| Compound | Space group | System | Theory | Remark | Result | observed |
|---|---|---|---|---|---|---|
| trigonal TaZr3Ge2 | P-3m1, No. 164 | - | PET-OMat-S (machine-learned potential) | - | c44 37.65 GPa; Voigt-Reuss-Hill Poisson ratio ν_VRH 0.363; polycrystalline longitudinal sound velocity 4.499 km/s; aggregate shear-wave velocity V_S 2.086 km/s; Debye temperature from elastic constants 262.2 K | - |
| hexagonal CdKCO3F | P-6m2, No. 187 | at 1.5 GPa | HSE06@PBE | - | calculated E_gap 3.9 eV | CdKCO3F (P-6m2) at ambient pressure: optical gap = 5.46 eV (powder, UV-vis diffuse reflectance) |
| trigonal RuSrTeO6 | P312, No. 149 | -1.5% biaxial strain in the (0001) plane | mTASK | - | maximum local spin moment 1.605 μ_B | - |
| tetragonal Co8Fe | I4/mmm, No. 139 | +1% uniaxial strain along [110] | HSE06 | - | calculated E_gap 0.0 eV | - |
| tetragonal SnHfPb2O6 | P4/mmm, No. 123 | - | r2SCAN+rVV10 | doubtful: it includes the strain energy of another functional's geometry | enthalpy of formation -2.3 eV/atom | - |
| monoclinic SnCdCu2S3Se | Cm, No. 8 | Cm order with 50% unlike pairs | PBEsol | - | volume 22 Å^3/atom | - |
| cubic Cu9Se8 | Fm-3m, No. 225 | - | SevenNet-l3i5 (machine-learned potential) | - | enthalpy of formation -0.1 eV/atom | - |
| tetragonal In2PdMg5 | I4/mmm, No. 139 | +1% biaxial strain in the (001) plane | HSE06 | doubtful | electronic DOS in a window of about ±0.2 eV centered on the Fermi energy 0.354 states/eV per atom | - |
| Ga2PAs | P-4m2 | on the lattice of In2PAs | GFN1-xTB (tight binding) | - | lowest zone-centre optic mode frequency (negative when imaginary) 81.93 cm-1 | - |
| Pb5SnZnSe7 | R3m | +2% uniaxial strain along [0001] | r2SCAN | - | unit-cell parameter a 4.238 Å; length of lattice vector c 75.94 Å; ρ 7.479 g/cm3; avg. NN distance r_NN 2.892 Å; shortest center-to-vertex distance in the Zn coordination polyhedron 2.629 Å; largest Zn–ligand distance in the first coordination shell 3.066 Å | - |
| tetragonal GaLiTe2 | I4/mcm, No. 140 | on the lattice of InGaTe2 | HSE06 | - | calculated minimum direct band gap 1.150 eV | unstrained GaLiTe2 (chalcopyrite, I-42d): band gap = 2.31 eV |
| cubic Be2Si | Fm-3m, No. 225 | - | HSE06 | - | calculated E_gap 0.0 eV | - |
| orthorhombic Al2STe2 | Imm2, No. 44 | - | mBEEF | - | directionally averaged hole effective mass (harmonic mean) 0.763 m_e | - |
| La2O3 | Pnma | - | r2SCAN | - | effective mass of electrons 0.83 m_e | - |
| tetragonal Sn4PdNiFe2Ta4 | I-4, No. 82 | - | MACE-MPA-0 (machine-learned potential) | without LO-TO splitting | highest optical phonon frequency at Γ 252 cm-1 | - |
| 4H-SnS2 | - | at 6 GPa | r2SCAN+D3(BJ) | - | median optical transition energy 5.729 eV | - |
| cubic PbAu2Gd | Fm-3m, No. 225 | - | PET-OMat-S (machine-learned potential) | - | volume 23 Å^3/atom | - |
| rhombohedral SnBiPd | R3m, No. 160 | - | PET-OMat-S (machine-learned potential) | - | enthalpy of formation -0.2 eV/atom | - |
| Y2Si2O7 | Fd-3m | -0.5% uniaxial strain along [110] | optB88-vdW | - | calculated E_gap 4.9 eV | - |
| K3AsP2 | C2/c | +0.8% uniaxial strain along [100] | DD-r2SCANH | - | calculated E_gap 1.5 eV | - |
| rhombohedral AlNb2TiC3 | R3m, No. 160 | - | PBEsol | - | electronic DOS in a window of about ±0.2 eV centered on the Fermi energy 0.618 states/eV per atom | - |
| rhombohedral Ga3N2P | R3, No. 146 | - | HSE06+D3(BJ) | - | calculated minimum direct band gap 1.131 eV | - |
| rhombohedral K5H4F | R-3m, No. 166 | - | DD-r2SCANH | - | threshold energy for strong absorption (10 per micrometer) 6.567 eV; R(589 nm) 3.792 %; n at 589 nm 1.484; extinction coefficient k at 589 nm 0.000; n at 193 nm 1.937; extinction coefficient k at 193 nm 0.011 | - |
| orthorhombic ordered Ag2In0.5Ga0.5 | Cmcm, No. 63 | -1.5% biaxial strain in the (100) plane | HSE06 | - | calculated E_gap 0.0 eV | - |